{"compound": "Li2Pd", "space_group": "P6/mmm", "method": "PET-OMat-S (machine-learned potential)", "formation enthalpy [eV per atom]": -0.38}
{"compound": "MgO", "measured": "formation enthalpy -143.84 kcal/mol (periclase)", "method": "LDA", "remark": "doubtful: it includes the strain energy of another functional's geometry", "formation enthalpy [eV per atom]": -3.07}
{"compound": "Sn₆Ge₂SSe₅Te₂", "space_group": "No. 6", "method": "PBEsol", "formation enthalpy [eV per atom]": -0.33}
{"compound": "Ga₅BN₃P₃", "space_group": "No. 8", "method": "PBE", "formation enthalpy [eV per atom]": -0.11}
{"compound": "KTaO3", "space_group": "Pm-3m", "measured": "formation enthalpy -1408 kJ/mol, or -2.919 eV/atom (perovskite, powder, calorimetry)", "method": "PBEsol", "formation enthalpy [eV per atom]": -2.75}
{"compound": "AlAgCs₂H₆", "space_group": "No. 225", "method": "SevenNet-l3i5 (machine-learned potential)", "formation enthalpy [eV per atom]": -0.02}
{"compound": "Ge₂V₂Te₅", "space_group": "No. 164", "method": "PBEsol", "formation enthalpy [eV per atom]": -0.09}
{"compound": "MgAg2SiTe4", "space_group": "I-4", "method": "MACE-MPA-0 (machine-learned potential)", "formation enthalpy [eV per atom]": -0.31}
{"compound": "InGaAl2Sb4", "space_group": "P-4m2", "method": "r²SCAN", "formation enthalpy [eV per atom]": -0.24}
{"compound": "Co2GeSi", "space_group": "Pmn21", "method": "LDA", "remark": "doubtful: it includes the strain energy of another functional's geometry", "formation enthalpy [eV per atom]": -0.45}
{"compound": "SnTiSi₂O₈", "space_group": "No. 143", "method": "r²SCAN", "remark": "doubtful: it includes the strain energy of another functional's geometry", "formation enthalpy [eV per atom]": -2.65}
{"compound": "EuHoFeGe2", "space_group": "C2/m", "method": "PBE+U", "formation enthalpy [eV per atom]": -0.55}
{"compound": "K₂Na₃F₅", "space_group": "No. 166", "method": "PBEsol", "formation enthalpy [eV per atom]": -2.69}
{"compound": "NiAgTlF₄", "space_group": "No. 107", "method": "PBEsol", "formation enthalpy [eV per atom]": -1.40}
{"compound": "SnHgZnTe3", "space_group": "Cm", "method": "r²SCAN+rVV10", "remark": "doubtful: it includes the strain energy of another functional's geometry", "formation enthalpy [eV per atom]": -0.19}
{"compound": "Zn₂Cd₂Se₂TeS", "space_group": "No. 157", "method": "PET-MAD-S 1.6+D3(BJ) (machine-learned potential)", "formation enthalpy [eV per atom]": -0.73}
{"compound": "Sn₂InCu", "space_group": "No. 187", "method": "LDA", "formation enthalpy [eV per atom]": 0.07}
{"compound": "InRuLa₂O₆", "space_group": "No. 87", "method": "PBEsol", "formation enthalpy [eV per atom]": -2.32}
{"compound": "Cd₂SSe", "space_group": "No. 8", "method": "r²SCAN", "formation enthalpy [eV per atom]": -0.77}
{"compound": "MgBaLi₂P₂O₈", "space_group": "No. 164", "method": "SevenNet-0+D3(BJ) (machine-learned potential)", "formation enthalpy [eV per atom]": -2.66}
{"compound": "Ti₂ZrN₃", "space_group": "No. 71", "method": "MS2", "remark": "doubtful: it includes the strain energy of another functional's geometry", "formation enthalpy [eV per atom]": -1.79}
{"compound": "L12 MnNi₃", "space_group": "No. 221", "method": "PW91", "formation enthalpy [eV per atom]": -0.11}
{"compound": "MoWN₂", "space_group": "No. 156", "method": "LDA", "remark": "doubtful: it includes the strain energy of another functional's geometry", "formation enthalpy [eV per atom]": -0.72}
{"compound": "CaO₃", "space_group": "No. 25", "method": "PBEsol", "remark": "doubtful", "formation enthalpy [eV per atom]": -1.04}
{"compound": "InPtRuSb", "space_group": "No. 8", "method": "PBEsol", "remark": "doubtful: it includes the strain energy of another functional's geometry", "formation enthalpy [eV per atom]": -0.13}
{"compound": "MoWSi₄", "space_group": "No. 141", "method": "PBEsol", "formation enthalpy [eV per atom]": -0.53}
{"compound": "PdNiGe2", "space_group": "Pmn21", "method": "LAK", "remark": "doubtful: it includes the strain energy of another functional's geometry", "formation enthalpy [eV per atom]": -0.12}
{"compound": "PtPd2NiSi4", "space_group": "Pm", "method": "PBEsol", "remark": "doubtful: it includes the strain energy of another functional's geometry", "formation enthalpy [eV per atom]": -0.63}
{"compound": "NbInC₂", "space_group": "No. 156", "system": "ordered, space group P3m1, 38% unlike pairs", "method": "PBE", "remark": "doubtful: it includes the strain energy of another functional's geometry", "formation enthalpy [eV per atom]": 0.56}
{"compound": "InPbTe", "space_group": "R-3m", "method": "rev-vdW-DF2", "formation enthalpy [eV per atom]": -0.03}
{"compound": "PbGeO2", "space_group": "P4/nmm", "method": "PBE", "remark": "doubtful: it includes the strain energy of another functional's geometry", "formation enthalpy [eV per atom]": -1.03}
{"compound": "Mo₄Se₄TeS₃", "space_group": "No. 8", "method": "r²SCAN+D3(BJ)-ATM", "remark": "doubtful: it includes the strain energy of another functional's geometry", "formation enthalpy [eV per atom]": -0.79}